{"formula": "amorphous In-Ga-Zn oxide (In:Ga:Zn = 5:1:3)", "case": "In atom (bonded to 6 O at 2.11 to 2.33 Å), defect-free, quenched sample 4", "xc": "r2SCAN with semicore states", "remark": "such values missed their lab check, which had only other elements; a learned potential made the glass", "quadrupole coupling C_Q of ¹¹⁵In [MHz]": 222}
{"formula": "amorphous InGaZnO4 (a-InGaZnO4)", "case": "O atom (bonded to 3 In; 3.67 Å from the defect) at interstitial H (charge +1; as a hydroxyl; nearest metals In at 2.3 Å, Ga at 2.4 Å, In at 2.5 Å, Ga at 2.6 Å and Ga at 2.9 Å)", "xc": "DFT (r2SCAN)", "remark": "such values missed their lab check; a learned potential made the glass", "quadrupole coupling C_Q of ¹⁷O [MHz]": 4.89, "field-gradient asymmetry η": 0.66}
{"formula": "HfF4(100) with one added HfF4 unit", "case": "reaction Hf(CH3)* + 3 F* → HfF3(CH3)(g) at the added Hf atom (originally bonded to 6 F), 1.52 nm² cell", "xc": "ωB97M-V//r2SCAN+rVV10", "remark": "not checked against measurements", "desorption energy of the etch product [eV]": 2.07}
{"formula": "ZrP", "sg": "Fm-3m", "xc": "DFT (r2SCAN)", "remark": "not checked against measurements", "product ρλ of resistivity and mean free path (constant mean free path) [×10⁻¹⁶ Ω m²]": 9.50}
{"formula": "amorphous Ga2O3", "case": "Ga atom (neighbours O at 1.86, 1.86, 1.97 and 2.01 Å; nearest metal Ga at 2.66 Å; 1.8 Å from the defect) at an O vacancy holding one H (charge 0; as H on metal; the missing O was bonded to 3 Ga; nearest metals Ga at 1.2 Å, Ga at 1.8 Å, Ga at 2.5 Å, Ga at 3.1 Å and Ga at 3.2 Å)", "xc": "LAK on r2SCAN geometries", "remark": "a learned potential made the glass; this form is never the stable one in HSE06", "net s spin on the atom (in its PAW sphere) [electrons]": 0.019, "net p spin on the atom (in its PAW sphere) [electrons]": 0.029, "net d spin on the atom (in its PAW sphere) [electrons]": 0.020}
{"formula": "(101) TiSi surface", "sg": "Pnma", "case": "outer planes as cut: Ti/TiSi/Si/Si at depths of 0.0/1.0/1.4/2.2 Å, axes: 6.5 × 3.6 × 5.0 Å", "xc": "rev-vdW-DF2", "remark": "not checked against measurements", "work function [eV]": 3.38}
{"formula": "gaseous MoHBr3", "xc": "PBE0-D3(BJ)", "energy of the broken-symmetry singlet relative to the triplet [kJ/mol]": 36.1}
{"formula": "wurtzite AlN with 8.33% La on the cation sublattice, the La atoms occupying only every other basal plane", "case": "relaxed lattice, Al44La4N48 simulation cell, single ferroelectric domain", "xc": "DFT-LDA", "remark": "not checked against measurements", "piezoelectric constant e33 [C/m²]": 1.43, "piezoelectric constant e31 [C/m²]": -0.61, "piezoelectric constant e15 [C/m²]": -0.54, "piezoelectric constant e31,f of a clamped film [C/m²]": -1.06}
{"formula": "unsupported (010) nanosheet comprising 6 cationic layers of orthorhombic Pca21-HfO2", "case": "polar axis [001], HF-covered surfaces (2 HF/26 Å² each)", "xc": "r2SCAN+rVV10", "remark": "not checked against measurements", "polar displacement in the film's middle as a share of the bulk's (along the bulk's direction) [%]": 101, "polar displacement of the cations relative to the anions in the film's middle (in-plane magnitude) [Å]": 0.290, "polar displacement of the cations relative to the anions in the film's middle (out-of-plane magnitude) [Å]": 0.000}
{"formula": "Ti2PbC MAX phase", "xc": "DFT (r2SCAN)", "lattice constant a [Å]": 3.2154, "lattice constant c [Å]": 13.9175, "expt.": "a = 3.2 Å (powder)"}
{"formula": "Ta_Cu in CuAl2(001) (θ phase, Al-terminated, site depth 3.5 Å)", "xc": "r2SCAN+rVV10 on rescaled rev-vdW-DF2 geometries", "remark": "the same calculation in rev-vdW-DF2 missed its lab check on pure metals; a whole plane shifted sideways, so it may depend on the slab's size", "substitution energy (Ta taken from solid Ta, Cu returned to solid Cu) [eV]": 2.13}
{"formula": "Rh", "sg": "Fm-3m", "case": "in tension along [100], other stresses relaxed", "xc": "DFT (r2SCAN)", "remark": "run without spin, though a magnetic state lies lower at the highest stress", "volume change (at 1% tensile strain) [%]": 0.4, "volume change (at 2.5% tensile strain) [%]": 1.0, "volume change (at 5% tensile strain) [%]": 2.2, "volume change (at 7.5% tensile strain) [%]": 3.4, "volume change (at 10% tensile strain) [%]": 4.6}
{"formula": "3C-SiC", "sg": "F-43m", "case": "interstitial Ag, in the lowest form on its migration path", "xc": "DFT (r2SCAN)", "remark": "a rival form or path lies close; not checked against measurements", "isotropic principal value of the elastic dipole (positive if it expands the crystal) (charge +1, Fermi level at the valence band top) [eV]": 28.3}
{"formula": "C", "sg": "Fd-3m", "case": "B on C's site at the intrinsic stacking fault on (111), charge -1, relative to its site in the bulk", "xc": "PBEsol on rescaled r2SCAN geometries (VASP)", "remark": "not checked against measurements", "site energy (0.3 Å from the fault's middle, in hexagonal stacking) [eV]": -0.104, "site energy (1.8 Å from the fault's middle, in hexagonal stacking) [eV]": -0.074}
{"formula": "tBuSH adsorbed on bare Cu(111)", "case": "1.14 intact molecules per nm²", "xc": "vdW-DF2", "remark": "the same calculation in r2SCAN+rVV10 missed its lab check", "adsorption energy (negative if bound) [eV]": -0.53}
{"formula": "the aqueous cleavage of the Si-N bond of Si(NH2)3-N(SiH3)2 (a cluster model of silicon nitride) by HF with acetic acid", "case": "3 further explicit waters, etchant at 1 mol/L, its parts already together, associative path", "xc": "ωB97M-V/SMD//B3LYP-D4", "remark": "this method missed its lab check", "Gibbs energy of the fourth intermediate relative to the separated reactants (adduct, 25 °C) [kJ/mol]": -60.8, "Gibbs energy of the fifth transition state relative to the separated reactants (H transfer, 25 °C) [kJ/mol]": -41.8, "Gibbs energy of the fifth intermediate relative to the separated reactants (adduct, 25 °C) [kJ/mol]": -53.9, "Gibbs energy of the sixth transition state relative to the separated reactants (Si-N breaks, 25 °C) [kJ/mol]": -35.4, "Gibbs energy of the product complex relative to the separated reactants (25 °C) [kJ/mol]": -114.5}
{"formula": "one Nb atom on free-standing pristine monolayer 1H-WSe2", "case": "at its deepest site", "xc": "r2SCAN+rVV10", "remark": "a lower state that displaces an atom of the sheet isn't counted", "distance from the sheet's mid-plane [Å]": 0.00, "Bader charge of Nb [e]": 1.27, "Hirshfeld moment of Nb [μB]": 0.18, "net spin moment [μB]": 1, "shortest Nb-Se distance [Å]": 2.52, "shortest Nb-W distance [Å]": 2.55}
{"formula": "gaseous Ti(OEt)2⁻", "case": "doublet, anion of: diethoxotitanium", "xc": "B2GP-PLYP-D3(BJ)//ωB97X-D3(BJ)", "remark": "spin-contaminated", "electronic energy of the quartet relative to the doublet [eV]": 0.66}
{"formula": "clean W(110)", "case": "reaction RuCp2 → C10H9Ru* + H* (by C-H scission; RuCp2 = bis(cyclopentadienyl)ruthenium), 1.13 nm² surface unit cell", "xc": "optB88-vdW//r2SCAN+rVV10", "remark": "not checked against measurements", "reaction energy (from the separated reactants to the adsorbed products) [eV]": -3.50}
{"formula": "hafnon (HfSiO4)", "case": "oxygen divacancy, charge -3, spin 1/2, about C1 symmetry, nucleus: O with 1 Si at 1.62 Å and 2 Hf at 2.17 to 2.36 Å, 3.7 Å from the atom with the most spin", "xc": "PBEsol on HSE06 geometries", "isotropic ¹⁷O hyperfine coupling a [MHz]": -12.0, "axial ¹⁷O hyperfine coupling b (A∥ = a + 2b) [MHz]": -1.57, "net spin on the atom (in its Voronoi cell) [electrons]": 0.028}
{"formula": "AlMe3 adsorbed on Si0.5Ge0.5(100), with OH on each dimer's Si and H on its Ge, on alternate sides of the row", "case": "0.82 intact molecules per nm²", "xc": "RPA@PBEsol//r2SCAN+rVV10", "remark": "not checked against measurements; one random arrangement of the alloy; counts from the monomer, though the vapour can be largely dimers; at best metastable, as a reacted form is lower in r2SCAN+rVV10", "adsorption energy (negative if bound) [eV]": -1.21}
{"formula": "Ti at the coincidence boundary between Mo (110) and hexagonal wurtzite AlN (000-1) terminated by N", "case": "one impurity atom per 0.84 nm², near-coincidence match of 6:5 surface cells, in-plane rotation 19.5°, misfit accommodated by straining AlN 1.4% and -0.6%", "xc": "DFT (r2SCAN)", "remark": "not checked against measurements; an idealized interface, with no sites tried inside the AlN; includes a transfer of charge that parted faces wouldn't have", "free-surface segregation energy from a substitutional site in bulk Mo (negative if bound) (solute on the AlN fracture surface) [eV]": -4.84}
{"formula": "reaction Ru(cymene)* → Ru(cyclo[C(CH(CH2)(CH3))CHCHC(CH3)CHCH])* + H* on Ru(10-15)", "case": "cymene: p-cymene", "xc": "rev-vdW-DF2", "C-H distance in the transition state (breaking bond) [Å]": 1.49, "magnitude of the transition state's imaginary frequency (rigid slab) [cm-1]": 908, "net Bader charge on the adsorbate in the transition state [e]": -0.33, "zero-point correction to the forward barrier [eV]": -0.14}
{"formula": "amorphous TiO2 with 4.1×10¹⁴ OH/cm²", "case": "MoO2Cl2 adsorbed on a full inhibitor layer of 3-hexyne (bound by hexyne + H* → C6H11*; 2.7 per nm²), 1.46 nm² surface unit cell", "xc": "transition-state theory on HSE06-D3(BJ)//r2SCAN+rVV10", "remark": "not checked against measurements; one patch of a glass that a learned potential made; with estimated vibrations", "Arrhenius activation energy of molecular desorption (400 °C) [eV]": 0.79, "log10 of the rate constant of molecular desorption in s⁻¹ (250 °C)": 9.7, "log10 of the rate constant of molecular desorption in s⁻¹ (400 °C)": 11.4, "log10 of the rate constant of molecular desorption in s⁻¹ (550 °C)": 12.5}